compound	space group	system	method	remark	result	experiment
Al<sub>2</sub>MgO<sub>4</sub> spinel	Fd-3m	temperature: 300	Boltzmann equation in r²SCAN	-	lattice thermal conductivity (κ<sub>xx</sub> + κ<sub>yy</sub> + κ<sub>zz</sub>)/3 at 300 K in r2SCAN 35.79 W/m-K; smallest eigenvalue of the κ<sub>L</sub> tensor at 300 K (r2SCAN-BTE) 35.79 W/m-K; ratio of maximum to minimum directional lattice thermal conductivity at 300 K from the Boltzmann transport equation with the r2SCAN functional 1.00; average phonon linewidth-to-frequency ratio at 300 K from the Boltzmann transport equation with r2SCAN 0.77 %; relative coherence contribution to the lattice thermal conductivity at 300 K (BTE, r2SCAN) 3.38 %	thermal conductivity 15.1 W/(m K) (spinel, ceramic)
SnGa<sub>3</sub>Sr<sub>2</sub>	Fmmm	-	r²SCAN, for the best-conducting or the mean polarisation	above a zero of ε1 at 0.33 eV that is too damped to count	ħω_p of the lowest plasmon (most conductive polarisation or polarisation average) 11.93 eV	-
CuLuO<sub>2</sub>	R-3m	temperature: 300	r²SCAN+U	-	κ<sub>L</sub> along c at 300 K (r2SCAN+U, phonon BTE) 24.94 W/m-K; Δκ<sub>lat</sub>/κ<sub>lat</sub> on full isotopic enrichment of every element (r2SCAN+U, 300 K) 1.05 %	-
MgNd<sub>2</sub>Sb<sub>4</sub>	P-4m2	-	r²SCAN+rVV10	-	bulk elastic modulus 58 GPa	-
Mg<sub>2</sub>TeSe	R3m	-	r²SCAN+rVV10	-	κ<sub>ph</sub>,a (300 K, r2SCAN BTE) 13.02 W/m-K; phonon thermal conductivity along b at 300 K from r²SCAN Boltzmann transport calculations 13.02 W/m-K; phonon thermal conductivity along the c axis at 300 K from r2SCAN Boltzmann transport calculations 10.32 W/m-K; thermal-conductivity-weighted median phonon mean free path at 300 K from r2SCAN BTE calculations 81.5 nm; mean κ<sub>lat</sub> at 300 K with no phonon–isotope scattering (r2SCAN phonon BTE) 12.83 W/m-K; Γ<sub>4ph</sub>/Γ<sub>total</sub> of heat-carrying phonons at 300 K (r2SCAN, BTE) 16.3 %	-
ZnFeCrO4	Imma	-	r²SCAN, quasi-harmonic to first order	-	r2SCAN-calculated average linear thermal expansivity at T = 300 K 5.4 ppm/K; mean α<sub>L</sub> (r²SCAN, 300–1000 K) 6.9 ppm/K; mode-averaged Grüneisen parameter at 300 K calculated with the r²SCAN functional 1.01; α<sub>V</sub> B<sub>T</sub> (300 K, r²SCAN) 3.04 MPa/K	-
InYTe<sub>2</sub>	R-3m	-	DFT (r2SCAN)	-	Debye average elastic wave velocity (v<sub>m</sub>) 2.09 km s⁻¹; maximum speed of sound in any direction 3.75 km s⁻¹; minimum acoustic velocity v<sub>min</sub> over all propagation directions 1.55 km s⁻¹; longitudinal acoustic impedance of the polycrystalline aggregate 18.2 MRayl; Cahill's glass limit of the phonon thermal conductivity at 300 K 0.37 W/m-K	-
grossite Al<sub>4</sub>CaO<sub>7</sub>	-	-	r²SCAN, Reuss's bound at 300 K	-	r2SCAN Reuss-averaged bulk modulus at 300 K 119.9 GPa	bulk modulus 123 GPa (single crystal, high-pressure synchrotron single-crystal X-ray diffraction)
RuGdO<sub>4</sub>	C2/c	-	DFT (r2SCAN)	-	bulk elastic modulus 164 GPa	-
InAgGeSe<sub>4</sub>	I-4	-	r²SCAN+rVV10	-	calculated minimum direct band gap 1.33 eV	-
spinel MgDy<sub>2</sub>S<sub>4</sub>	-	-	HSE06, without spin-orbit coupling	4f levels left out	calculated photodiode band gap 2.70 eV	-
Sr2LuRuO6	P21/c	-	time-dependent r²SCAN	-	energy of the dominant peak in the electron energy-loss spectrum from time-dependent DFT 31.7 eV	-
CaSb<sub>2</sub>Te<sub>4</sub>	R-3m	-	Boltzmann equation in r²SCAN+rVV10	-	relative coherence contribution to the lattice thermal conductivity at 300 K (BTE, r2SCAN) 6.00 %; ratio of maximum to minimum directional lattice thermal conductivity at 300 K from the Boltzmann transport equation with the r2SCAN functional 2.97; smallest eigenvalue of the κ<sub>L</sub> tensor at 300 K (r2SCAN-BTE) 0.90 W/m-K; average phonon linewidth-to-frequency ratio at 300 K from the Boltzmann transport equation with r2SCAN 1.90 %; isotropic average of the lattice thermal conductivity tensor at 300 K (Boltzmann transport, r2SCAN meta-GGA) 2.09 W/m-K	-
ZnBaOTe	P3m1	temperature: 300	DFT (r2SCAN)	-	highest principal lattice thermal conductivity (LTC) at 300 K from an r2SCAN phonon BTE calculation 3.92 W/m-K; mean κ<sub>lat</sub> at 300 K with no phonon–isotope scattering (r2SCAN phonon BTE) 3.45 W/m-K; Γ<sub>4ph</sub>/Γ<sub>total</sub> of heat-carrying phonons at 300 K (r2SCAN, BTE) 10.8 %; thermal-conductivity-weighted median phonon mean free path at 300 K from r2SCAN BTE calculations 21.7 nm; κ<sub>ph</sub>,a (300 K, r2SCAN BTE) 3.92 W/m-K; phonon thermal conductivity along b at 300 K from r²SCAN Boltzmann transport calculations 3.92 W/m-K	-
SiSe2	I-42d	-	HSE06+D3	-	heat of formation -0.49 eV/atom	SiSe2 (phase not stated): formation enthalpy -177.6 kJ/mol (single crystal, 298.15 K, fluorine combustion calorimetry)
AgLiGeF<sub>6</sub>	P-31c	-	AMSET (on r²SCAN's bands)	-	electron drift mobility in the photodiode 11.1 cm2/V·s; photodiode hole mobility μ<sub>h</sub> 0.2 cm2/V·s	-